Simulation summary

MgSnN2 (P3m1) by DFT (PBE) → a-axis lattice constant 3.453 Å, cell length c 5.596 Å, ρ_calc 4.916 g/cc, mean distance to the closest neighbouring atom 2.065 Å
Ag5PS4I2 (Amm2), (001) plane strained biaxially by +2% by DFT (PBEsol) → a-axis lattice constant 7.583 Å, unit cell dimension b 11.43 Å, cell length c 6.397 Å, ρ_calc 5.704 g/cc, mean distance to the closest neighbouring atom 2.379 Å, shortest I–neighbor distance in the first coordination shell 2.827 Å
Ta2Nb3N5 (P-6m2) by DFT (PBE) → a-axis lattice constant 2.957 Å, cell length c 14.45 Å, ρ_calc 10.79 g/cc, mean distance to the closest neighbouring atom 2.233 Å, shortest Nb–neighbor distance in the first coordination shell 2.235 Å, longest Nb bond length in the first coordination shell 2.244 Å
Sc5Mn2Cd4 (Pbam) by DFT (PBE) → a-axis lattice constant 7.695 Å, unit cell dimension b 17.91 Å, cell length c 3.296 Å
Y2Pd2Pb (P4/mbm) by r2SCAN meta-GGA → a-axis lattice constant 7.784 Å, cell length c 3.715 Å, ρ_calc 8.822 g/cc, mean distance to the closest neighbouring atom 2.872 Å, shortest Pd–neighbor distance in the first coordination shell 2.746 Å, longest Pd bond length in the first coordination shell 3.078 Å; vs experimental value: a = 7.726, c = 3.678 Å (diffraction)
NiVAlO4 (Imma) by PBE+U → a-axis lattice constant 5.780 Å, unit cell dimension b 6.049 Å, cell length c 8.345 Å
AuAlSn2O6 (Pmm2), at 5 GPa by DFT (PBEsol) → a-axis lattice constant 3.385 Å, unit cell dimension b 9.191 Å, cell length c 3.948 Å, ρ_calc 7.535 g/cc, mean distance to the closest neighbouring atom 1.964 Å, Sn-site bond length averaged over the 5 nearest neighbours 2.015 Å
Cd3Hg2Zn2Te7 (R3m), (0001) plane strained biaxially by +1.5% by DFT (PBE) → a-axis lattice constant 4.669 Å, cell length c 78.21 Å, ρ_calc 5.946 g/cc, mean distance to the closest neighbouring atom 2.807 Å, shortest Zn–neighbor distance in the first coordination shell 2.676 Å, longest Zn bond length in the first coordination shell 2.800 Å
K2WO4 (potassium tungstate) (C2/m), (001) plane strained biaxially by -0.8% by DFT (PBEsol) → a-axis lattice constant 12.22 Å, unit cell dimension b 6.052 Å, cell length c 7.524 Å, ρ_calc 4.314 g/cc, mean distance to the closest neighbouring atom 2.035 Å, shortest O–neighbor distance in the first coordination shell 1.783 Å; vs experimental value: K2WO4 (C2/m): a = 12.39, b = 6.105, c = 7.56 Å (crystal structure determination, on the paper's own axes); unstrained K2WO4 (monoclinic, C2/m): density 4.208 g/cm³
Be3MnAu3Hg (R3), (0001) plane strained biaxially by -1.5% by DFT (PBEsol) → a-axis lattice constant 6.975 Å, cell length c 7.879 Å, ρ_calc 13.11 g/cc, mean distance to the closest neighbouring atom 2.433 Å, shortest Be–neighbor distance in the first coordination shell 2.372 Å, longest Be bond length in the first coordination shell 2.784 Å
spinel ZnIn2O4 (Fd-3m) by DFT (PBE) → a-axis lattice constant 9.054 Å, ρ_calc 6.425 g/cc, mean distance to the closest neighbouring atom 2.100 Å, shortest O–neighbor distance in the first coordination shell 2.057 Å, longest O bond length in the first coordination shell 2.209 Å
HfNbTa2Si2 (Amm2), external pressure of 6 GPa by r2SCAN meta-GGA → a-axis lattice constant 4.536 Å, unit cell dimension b 3.549 Å, cell length c 12.23 Å, ρ_calc 11.63 g/cc, mean distance to the closest neighbouring atom 2.580 Å, Hf-site bond length averaged over the 10 nearest neighbours 2.859 Å
In3GaP4 (Cm), (001) plane strained biaxially by -0.75% by DFT (PBE) → a-axis lattice constant 15.20 Å, unit cell dimension b 4.093 Å, cell length c 7.164 Å, ρ_calc 4.511 g/cc, mean distance to the closest neighbouring atom 2.478 Å, shortest P–neighbor distance in the first coordination shell 2.411 Å
Co2Pd2Ni (R3m) by DFT (PBEsol) → a-axis lattice constant 2.604 Å, cell length c 31.31 Å, ρ_calc 10.55 g/cc, mean distance to the closest neighbouring atom 2.495 Å
LaSb2FeO6 (R3), external pressure of 7.5 GPa by DFT (PBEsol) → a-axis lattice constant 5.838 Å, cell length c 13.24 Å, ρ_calc 6.809 g/cc, mean distance to the closest neighbouring atom 2.059 Å, shortest O–neighbor distance in the first coordination shell 1.994 Å, longest O bond length in the first coordination shell 2.268 Å
cubic perovskite SrNbO3 by DFT (PBE) → a-axis lattice constant 4.063 Å, ρ_calc 5.658 g/cc, mean distance to the closest neighbouring atom 2.200 Å, shortest Sr–neighbor distance in the first coordination shell 2.873 Å, longest Sr bond length in the first coordination shell 2.873 Å; vs experimental value: a = 4.023 Å (cubic perovskite)
Ru9Pt (P-6m2), external pressure of 1.5 GPa by r2SCAN meta-GGA → a-axis lattice constant 2.707 Å, cell length c 21.46 Å, ρ_calc 13.47 g/cc, mean distance to the closest neighbouring atom 2.623 Å, shortest Ru–neighbor distance in the first coordination shell 2.588 Å, longest Ru bond length in the first coordination shell 2.771 Å
MgCd2SeTe2 (Cm), uniaxially strained by -1.5% along [010] by DFT (PBEsol) → a-axis lattice constant 14.87 Å, unit cell dimension b 4.419 Å, cell length c 6.375 Å, ρ_calc 5.118 g/cc, mean distance to the closest neighbouring atom 2.665 Å, shortest Mg–neighbor distance in the first coordination shell 2.563 Å
CuAu-ordered Ga2AsSb (P-4m2), +1% biaxial strain in the (001) plane by DFT (PBEsol) → a-axis lattice constant 4.219 Å, cell length c 5.842 Å, ρ_calc 5.367 g/cc, mean distance to the closest neighbouring atom 2.540 Å, shortest Sb–neighbor distance in the first coordination shell 2.622 Å, longest Sb bond length in the first coordination shell 2.622 Å
CuAu-ordered AlGaN2, (001) plane strained biaxially by -2% by DFT (PBEsol) → a-axis lattice constant 3.080 Å, cell length c 4.519 Å, ρ_calc 4.833 g/cc, mean distance to the closest neighbouring atom 1.897 Å, shortest Al–neighbor distance in the first coordination shell 1.884 Å, longest Al bond length in the first coordination shell 1.884 Å
CrFeB8 (P2/m), +3% uniaxial strain along [100] by DFT (PBEsol) → a-axis lattice constant 4.712 Å, unit cell dimension b 2.900 Å, cell length c 5.333 Å, ρ_calc 4.429 g/cc, mean distance to the closest neighbouring atom 1.775 Å, shortest Cr–neighbor distance in the first coordination shell 2.029 Å
KRbH2O2 (Amm2), at 6 GPa by DFT (PBE) → a-axis lattice constant 3.857 Å, unit cell dimension b 3.967 Å, cell length c 10.76 Å, ρ_calc 3.200 g/cc, mean distance to the closest neighbouring atom 1.514 Å, Rb-site bond length averaged over the 10 nearest neighbours 2.821 Å
SnSiTe (P4/nmm) by r²SCAN+rVV10 → a-axis lattice constant 3.733 Å, cell length c 10.77 Å, ρ_calc 6.072 g/cc, mean distance to the closest neighbouring atom 2.891 Å, shortest Te–neighbor distance in the first coordination shell 3.016 Å, longest Te bond length in the first coordination shell 3.016 Å
Sc2In2AlN5 (R3m), (0001) plane strained biaxially by -0.8% by DFT (PBEsol) → a-axis lattice constant 3.138 Å, cell length c 38.82 Å, ρ_calc 6.268 g/cc, mean distance to the closest neighbouring atom 2.205 Å, shortest Sc–neighbor distance in the first coordination shell 2.207 Å, longest Sc bond length in the first coordination shell 2.233 Å
HfTiGe2Si2 (F222) by DFT (PBE) → a-axis lattice constant 5.044 Å, unit cell dimension b 8.627 Å, cell length c 8.914 Å, ρ_calc 7.325 g/cc, mean distance to the closest neighbouring atom 2.649 Å, shortest Hf–neighbor distance in the first coordination shell 2.674 Å
P2S3 (diphosphorus trisulfide) (C2/m) by PBE+D3(BJ) → a-axis lattice constant 12.61 Å, unit cell dimension b 3.372 Å, cell length c 8.784 Å, ρ_calc 2.814 g/cc, mean distance to the closest neighbouring atom 2.187 Å, conventional-cell β 92.56 °
TlCl (thallium chloride) (F-43m) by DFT (PBE) → a-axis lattice constant 7.198 Å, ρ_calc 4.272 g/cc, mean distance to the closest neighbouring atom 3.117 Å; vs experimental value: TlCl (Pm-3m): density 7.018 g/cm³ (298 K)
Ag2CuSn (Pm), (001) plane strained biaxially by +1.2% by DFT (PBEsol) → a-axis lattice constant 5.106 Å, unit cell dimension b 4.637 Å, cell length c 5.722 Å, ρ_calc 9.761 g/cc, mean distance to the closest neighbouring atom 2.762 Å, shortest Cu–neighbor distance in the first coordination shell 2.711 Å
PtCuAsS2 (Cmc2_1), uniaxially strained by -2.4% along [010] by r2SCAN meta-GGA → a-axis lattice constant 3.812 Å, unit cell dimension b 15.45 Å, cell length c 5.891 Å, ρ_calc 7.615 g/cc, mean distance to the closest neighbouring atom 2.282 Å, shortest As–neighbor distance in the first coordination shell 2.272 Å; vs experimental value: PtCuAsS2 (Cmc21): a = 3.756, b = 15.876, c = 5.852 Å (diffraction, on the paper's own axes); unstrained PtCuAsS2 (daomanite, Ama2): density 7.57 g/cm³
NaCoZr2F11 (C2/m), -2% uniaxial strain along [010] by DFT (PBEsol) → a-axis lattice constant 9.105 Å, unit cell dimension b 6.579 Å, cell length c 7.793 Å, ρ_calc 3.754 g/cc, mean distance to the closest neighbouring atom 2.028 Å, shortest F–neighbor distance in the first coordination shell 1.944 Å; vs experimental value: NaCoZr2F11 (C2/m): a = 9.037, b = 6.7, c = 7.725 Å (diffraction, on the paper's own axes)
Cu6ZnGe (P-6m2), uniaxially strained by -1% along [0001] by DFT (PBEsol) → a-axis lattice constant 5.162 Å, cell length c 4.140 Å, ρ_calc 9.026 g/cc, mean distance to the closest neighbouring atom 2.547 Å, shortest Ge–neighbor distance in the first coordination shell 2.560 Å, longest Ge bond length in the first coordination shell 2.581 Å
K2NaBiF6 (P4/mmm) by DFT (PBEsol) → a-axis lattice constant 4.492 Å, cell length c 9.274 Å, ρ_calc 3.763 g/cc, mean distance to the closest neighbouring atom 2.332 Å, shortest Na–neighbor distance in the first coordination shell 2.246 Å, longest Na bond length in the first coordination shell 2.426 Å